First-principles data

Formula, Space group, System, Method, Remark, Result, measured
Te2O3F2, P-1, -, r²SCAN+D3(BJ), -, lattice constant a 5.068 Å; lattice constant b 6.215 Å; lattice constant c 6.823 Å; density 5.721 g/cm³; mean distance to the nearest neighbour 1.918 Å; shortest distance from Te to its first shell of neighbours 1.886 Å, "a = 5.153, b = 6.257, c = 6.888 Å (single crystal, single-crystal X-ray diffraction, on the paper's own axes)"
CF4 phase II, -, at 2 GPa, SevenNet-0+D3(BJ) (machine-learned potential), -, volume 11.6 Å³ per atom, CF4 (C2/c) at ambient pressure: volume = 13.32 Å³/atom (diffraction)
CV2, Pbcn, -, MS-B86bl, -, density of states within about 0.4 eV of the Fermi level 0.603 states/eV per atom, -
barium cadmium oxide Ba3CdO4, Cmmm, -, LDA, -, mean electron mass 0.32 electron masses, -
CaWS4, P2/c, -, mBEEF, doubtful: it includes the strain energy of another functional's geometry, energy of formation -0.94 eV per atom, -
CoCuNi4Al8 intermetallic, P2/m, -, MACE-MPA-0 (machine-learned potential), -, energy of formation -0.54 eV per atom, -
Sn2GeC5, Amm2, -, PET-MAD-S 1.6 (machine-learned potential), -, volume 12.3 Å³ per atom, -
silver palladium indium antimonide Ag3Pd3InSb, Imm2, +2.4% equibiaxial strain in (010), PBEsol, -, "density of states within about 0.2 eV of the Fermi level 0.383 states/eV per atom; energy relative to the unstrained cell 10.90 meV/atom; mean in-plane stress, positive in tension 4.054 GPa", -
strontium gold oxide SrAuO2, C2/m, -, WC, doubtful, hole mass (harmonic mean over directions) 1.405 m_e, -
MoPd4Ag, Pmmm, -1.2% biaxial strain in the (010) plane, r²SCAN, -, volume 15.1 Å³ per atom, -
IrCo5 intermetallic, P-62m, -, PET-OMat-S (machine-learned potential), -, energy of formation 0.01 eV per atom, -
AgNi7, R-3m, -, r²SCAN, -, volume 11.5 Å³ per atom, -
Ag2Co5Cu intermetallic, Cmmm, -, PET-OMat-S (machine-learned potential), -, bulk modulus 153 GPa, -
InGa6N4As3, R3m, -, optB86b-vdW, doubtful: it includes the strain energy of another functional's geometry, energy of formation -0.12 eV per atom, -
Cu2Al3 intermetallic, I4/mmm, -, HSE06, -, calculated band gap 0.00 eV, -
Sr3Ag2Zn2Sb4, P-3m1, -, HSE06, -, density of states within about 0.4 eV of the Fermi level 0.037 states/eV per atom, -